{"formula": "rhombohedral NaLi6Sc", "sg": "R-3m", "xc": "DFT-PBE", "volume [Å³/atom]": 22.2}
{"formula": "Hg2SSe", "sg": "P-4m2", "xc": "DFT (r2SCAN)", "volume [Å³/atom]": 27.9}
{"formula": "tetragonal VSiO4", "sg": "I4_1md", "xc": "DFT-PBEsol", "volume [Å³/atom]": 8.7}
{"formula": "chalcopyrite copper gallium diselenide", "case": "at 2 GPa", "xc": "PBEsol+U", "volume [Å³/atom]": 20.9, "measured": "CuGaSe2 (I-42d) at ambient pressure: volume 21.76 Å³/atom (293 K, diffraction)"}
{"formula": "rhombohedral SbGa3P4", "sg": "R3m", "xc": "DFT-PBEsol", "volume [Å³/atom]": 22.2}
{"formula": "trigonal InBNP", "sg": "P3m1", "case": "-0.8% biaxial strain in the (0001) plane", "xc": "DFT-PBEsol", "volume [Å³/atom]": 13.5}
{"formula": "orthorhombic sodium metasilicate (Na2SiO3)", "sg": "Cmc2_1", "xc": "DFT-PBEsol", "volume [Å³/atom]": 12.9, "measured": "volume 12.58 Å³/atom (diffraction)"}
{"formula": "rock-salt hafnium carbide", "sg": "Fm-3m", "case": "+0.5% biaxial strain in the (001) plane", "xc": "PW91", "volume [Å³/atom]": 12.7}
{"formula": "hexagonal PbBe3O4", "sg": "P-62c", "xc": "DFT-PBEsol", "volume [Å³/atom]": 10.3}
{"formula": "rock-salt lutetium monoselenide", "sg": "Fm-3m", "xc": "PBE+D3", "volume [Å³/atom]": 22.0, "measured": "volume 21.67 Å³/atom (diffraction)"}
{"formula": "trigonal WSSe", "sg": "P3m1", "xc": "PBE+D3(BJ)", "volume [Å³/atom]": 18.6}
{"formula": "ZrNi4Zn", "sg": "F-43m", "xc": "SevenNet-0 (machine-learned potential)", "volume [Å³/atom]": 13.0}
{"formula": "W3MoS8", "sg": "P-6m2", "case": "-3% biaxial strain in the (0001) plane", "xc": "DFT (LDA)", "volume [Å³/atom]": 16.1}
{"formula": "orthorhombic Sn2ScTaO6", "sg": "Amm2", "xc": "DFT-PBE", "volume [Å³/atom]": 14.3}
{"formula": "ScAl3N4", "sg": "Cm", "xc": "PET-MAD-S 1.6 (machine-learned potential)", "volume [Å³/atom]": 11.4}
{"formula": "orthorhombic LiSi2C4", "sg": "Amm2", "xc": "PET-OMAD-S (machine-learned potential)", "volume [Å³/atom]": 12.1}
{"formula": "monoclinic ordered Ge0.25Si0.75O2", "sg": "C2/m", "case": "+1% biaxial strain in the (100) plane", "xc": "SevenNet-0+D3(BJ) (machine-learned potential)", "volume [Å³/atom]": 8.4}
{"formula": "trigonal Ag6TiMn2F18", "sg": "P-3m1", "xc": "PBE+U", "volume [Å³/atom]": 15.3}
{"formula": "orthorhombic PtNi4Si10", "sg": "Immm", "xc": "DFT (r2SCAN)", "volume [Å³/atom]": 13.6}
{"formula": "SrCaZr2O6", "sg": "Fm-3m", "xc": "DFT-PBEsol", "volume [Å³/atom]": 13.9}
{"formula": "orthorhombic NiWMo2", "sg": "Cmm2", "case": "+0.8% uniaxial strain along [100]", "xc": "DFT-PBEsol", "volume [Å³/atom]": 14.3}
{"formula": "calcite-type magnesium carbonate", "xc": "MACE-MPA-0 (machine-learned potential)", "volume [Å³/atom]": 9.7, "measured": "volume 9.32 Å³/atom (diffraction)"}
{"formula": "monoclinic AgCuGeTe3", "sg": "Cm", "xc": "SevenNet-l3i5 (machine-learned potential)", "volume [Å³/atom]": 29.9}
{"formula": "tetragonal SnSi2", "sg": "I-4m2", "xc": "PET-OMAD-S (machine-learned potential)", "volume [Å³/atom]": 24.4}
{"formula": "rhombohedral HfZr2Nb2N5", "sg": "R3m", "xc": "DFT (r2SCAN)", "volume [Å³/atom]": 11.4}
{"formula": "antifluorite sodium sulphide", "sg": "Fm-3m", "case": "-1.6% biaxial strain in the (001) plane", "xc": "DFT (r2SCAN)", "volume [Å³/atom]": 22.2, "measured": "unstrained Na2S (Fm-3m): volume 23.39 Å³/atom (diffraction)"}
{"formula": "tetragonal Ir2RhCoAl4", "sg": "P4/mmm", "xc": "SevenNet-l3i5 (machine-learned potential)", "volume [Å³/atom]": 13.2}
{"formula": "monoclinic Ni3Cu5", "sg": "Cm", "case": "+2.25% biaxial strain in the (001) plane", "xc": "MACE-MPA-0 (machine-learned potential)", "volume [Å³/atom]": 11.8}
{"formula": "tetragonal IrPd2NiGe2", "sg": "P-4m2", "xc": "DFT-PBEsol", "volume [Å³/atom]": 14.3}
{"formula": "TiFe", "sg": "Pm-3m", "xc": "DFT-PBE", "volume [Å³/atom]": 12.9, "measured": "volume 13.18 Å³/atom (diffraction)"}
{"formula": "trigonal B2AlAsSb2", "sg": "P3m1", "xc": "DFT (r2SCAN)", "volume [Å³/atom]": 19.8}
{"formula": "β-Si3N4", "sg": "P63/m", "case": "at 6 GPa", "xc": "DFT-PBE", "volume [Å³/atom]": 10.4, "measured": "Si3N4 (P63/m) at ambient pressure: volume 10.39 Å³/atom (200 K, diffraction)"}